At the HSEsol level, the (100) surface of LiCuBr2 (space group Pmn21) (6.0 Å film) shows an E_vac − E_CBM of 2.61 eV.

According to PBE, PdSn4 (space group Ccce) has a cell volume per atom of 24.9 Å^3/atom. In the lab, it shows a volume of 23.55 Å³/atom (diffraction).

At the SevenNet-0 (machine-learned potential) level, Ga2Sc2SiO8 (space group C2/m, no. 12) shows a cell volume per atom of 11.0 Å^3/atom.

At the PBE level, the (010) face of Ca-La compound CaLa5 (space group C2/m, no. 12) (7.5 Å film) shows a mean nearest-neighbor separation of 3.573 Å, a geometric slab thickness excluding atomic radii of 5.875 Å and a minimum atomic pair distance r_min of 3.500 Å.

At the r²SCAN level, a neutral N vacancy (site 4 of 4) in Ti5Nb2N7 (space group C2/m) (42-atom cell) shows a N(E) within ~0.4 eV of EF of 0.416 states/eV per atom.

According to rSCAN, a (001) film of RbBr (about 10 Å thick, with K for the outermost Rb) has a theoretical bandgap energy of 4.89 eV.

At the SevenNet-l3i5 (machine-learned potential) level, a vanadium-for-Nb substitution in titanium niobium nitride Ti2NbN3 (space group I4/mmm, no. 139) (1 in 5) shows a ΔE_sub of -0.33 eV.

According to HSE06+D3(BJ), the (001) surface of AlN (space group Fm-3m) (16.2 Å film) has a VBM depth below vacuum of 5.35 eV. Measurements on AlN (P63mc) find an ionisation energy of 9.5 eV (air-exposed epitaxial film, unchanged after sputter and anneal, synchrotron ARUPS).

According to PBE+D3(BJ), a neutral H interstitial in CdI2-type hafnium(IV) sulfide (under +3% of biaxial strain in the (0001) plane, 27-atom cell) (remark: doubtful) has a total spin moment per cell of 0.966 μ_B.

According to LDA, the (0001) face of ilmenite magnesium metastannate (18.6 Å film) has a VBM depth below vacuum of 6.30 eV.

At the PBE level, a Pb-for-Ge substitution in calcium palladium germanide CaPd2Ge2 (space group I4/mmm, no. 139) (1 in 10) shows a ΔE_sub of 0.87 eV.

According to PBE, the (110) face of Co-Pt-Ni compound CoPt2Ni (space group Pmmm, no. 47) (6.5 Å film) has a N(E) within ~0.2 eV of EF of 1.339 states/eV per atom, a near-EF spin polarization of -70.87 % and a largest on-site spin moment of 2.135 μ_B.

At the PBE level, the (010) face of disilicon dinitride oxide (space group Cmc21, no. 36) (11.0 Å film) shows a VBM depth below vacuum of 6.78 eV.

At the PBE+D3(BJ) level, 1T-stannic selenide shows a cell volume per atom of 25.6 Å^3/atom. In the lab, it shows a volume of 25.64 Å³/atom (diffraction).

At the PBEsol level, the (11-20) surface of Hg4ZnSeTe4 (space group R3m) (4.5 Å film) shows a mean nearest-neighbor separation of 2.644 Å, a geometric slab thickness excluding atomic radii of 2.957 Å and a minimum atomic pair distance r_min of 2.556 Å.

According to rVV10, a neutral W antisite on the Se site (next to 3 Nb) in niobium tungsten selenide NbWSe4 (space group P-6m2, no. 187) (24-atom cell) has a N(E) within ~0.4 eV of EF of 0.225 states/eV per atom.

At the PBEsol level, a nanosheet of lead(II) selenite shows an E_form of -1.00 eV atom⁻¹.

According to r2SCAN+D3(BJ), yttrium trichloride (space group C2/m, no. 12) has a harmonic mean of the directional hole effective masses of 1.489 m₀.

According to r²SCAN, a neutral vacant C site (site 4 of 5) in ordered W0.8Mo0.2C (space group Cm, no. 8) (30-atom cell, from the pure elements) has a defect formation energy of 2.80 eV.

At the PBE+D3(BJ) level, a Cl-for-S substitution (site 4 of 4) in tungsten rhenium sulfide W3ReS8 (space group Pmm2, no. 25) (6.25% Cl) shows a N(E) within ~0.4 eV of EF of 0.144 states/eV per atom.

According to PBE+D3(BJ), Sb2Se2Te (space group Cm, no. 8) has a cell parameter a of 7.115 Å, a length of lattice vector b of 4.106 Å, a lattice parameter c of 9.845 Å, a density ρ of 6.293 g/cm^3, a mean nearest-neighbor separation of 2.907 Å and an average distance from Se to its 3 nearest neighbors of 2.895 Å.

At the LDA level, a neutral Pb vacancy (site 2 of 4) in SnPb4S3Te2 (space group Cm) (30-atom cell) shows a total spin moment per cell of 0.000 μ_B and a largest on-site spin moment of 0.000 μ_B.

At the PBE+D3(BJ) level, SbVSe4 (space group P2/m, no. 10) (remark: doubtful: the cell's symmetry or starting geometry may have kept it from a lower structure) shows a mean nearest-neighbor separation of 2.538 Å.

At the LDA level, a Sb-for-W substitution in ordered W0.5Mo0.5O2 (space group P-6m2, no. 187) (1 in 4) (remark: doubtful) shows a total spin moment per cell of 0.013 μ_B and a largest on-site spin moment of 0.001 μ_B.

At the PET-OMat-S (machine-learned potential) level, the (100) surface of PtNiGe2 (space group Pmn21) (3.7 Å film) shows an E_surf of 0.81 J/m^2.

According to optB86b-vdW, the (111) surface of HfRh3 (space group Pm-3m) (6.8 Å film) has a WF of 4.89 eV.

According to PET-OMat-S (machine-learned potential), the (11-20) face of ordered GaP0.4As0.6 (space group R3m, no. 160) (6.0 Å film) has an E_surf of 0.64 J/m^2.

At the PBEsol level, CuIrRb2Cs2C4 (space group P3m1, no. 156) shows a cell volume per atom of 26.7 Å^3/atom.

At the PBE level, InScGaAlO6 (space group Cm) (remark: doubtful) shows a harmonic mean of the directional hole effective masses of 2.286 m₀.

According to SCAN, YScN2 (space group P4/nmm) (remark: doubtful: it includes the strain energy of another functional's geometry) has an E_form of -2.07 eV atom⁻¹.

At the PBE level, the (001) surface of rock-salt CaSe (space group Fm-3m) (11.9 Å film) shows a mean nearest-neighbor separation of 2.941 Å, a geometric slab thickness excluding atomic radii of 9.043 Å and a minimum atomic pair distance r_min of 2.902 Å.

At the r2SCAN+rVV10 level, a nanosheet of BiSn2Sb3Te8 (space group Pm, no. 6) (1 layer) shows an effective mass of electrons of 0.12 m₀.